DFT results

[r2SCAN+rVV10] Rb₃AlBi₂ [Ibam, #72]: energy above hull = 4 meV/atom, cohesive energy = 2.33 eV/atom, density = 4.55 g/cm³, formation energy with spin-orbit coupling = -0.432 eV/atom
[r2SCAN meta-GGA] AgPdO₂ [Pmna, #53]: electrons per atom (filled shells, Ag 4d) = 9.4, band centre from the valence band top (filled shells, Ag 4d) = -3.86 eV, electrons per atom (filled shells, Pd 4d) = 8.5, band centre from the valence band top (filled shells, Pd 4d) = -2.45 eV, electrons per atom (filled shells, O 2p) = 4.9, band centre from the valence band top (filled shells, O 2p) = -4.48 eV
[r2SCAN+U] LiMn₂(P₂O₇)₂ [P1, #1]: electron mass (along b) = 0.77 m_e, electron mass (at 29° from the normal to the bc plane) = 8.2 m_e
[r2SCAN meta-GGA] Ti3Pd4Zn2 [C2/m]: electrons per atom (filled shells, Ti 3d) = 2.9, band centre from the Fermi level (filled shells, Ti 3d) = -2.29 eV, electrons per atom (filled shells, Pd 4d) = 9.2, band centre from the Fermi level (filled shells, Pd 4d) = -3.92 eV, electrons per atom (filled shells, Zn 3d) = 9.9, band centre from the Fermi level (filled shells, Zn 3d) = -7.74 eV
[r2SCAN meta-GGA] Rh(Se₂O₅)(SeO₄) [Cc, #9]: field gradient Vzz (Rh) = -15.1 ×10²¹ V/m², field gradient's asymmetry (Rh) = 0.39
[r2SCAN+rVV10] CaAgBiSe3 [P21/m]: electron mass (along b) = 0.15 m_e, electron mass (at 3° from a) = 0.38 m_e, electron mass (at 3° from the normal to the ab plane) = 4.2 m_e
[r2SCAN meta-GGA] La₆CoCu₂ [P2₁/c, #14]: quadrupole coupling size (Cu) = 13.2 MHz, highest NQR line (Cu) = 7.17 MHz
[r2SCAN meta-GGA] Ag3Au12Sn [P4/mmm]: mean interband ε2 from 800 to 2500 nm = 29
[r2SCAN meta-GGA] Bi₂Ta₃S₆ [P6₃/mcm, #193]: absorption of a small sphere in water (400 to 700 nm) = 11 μm²/μm³, absorption of a small sphere in water (700 to 1350 nm) = 4.9 μm²/μm³
[r2SCAN meta-GGA] Li₂PbIrO₆ [R3, #146]: electron mass (in the ab plane) = 1.6 m_e, electron mass (along c) = 1.5 m_e
[r2SCAN+rVV10] K5CuAs2 [P63/mmc]: volume = 32.6 Å³ per atom [observed: volume 29.38 Å³/atom (diffraction)]
[r2SCAN+rVV10] C12H16N6O10 [P-1]: energy of formation = -0.51 eV per atom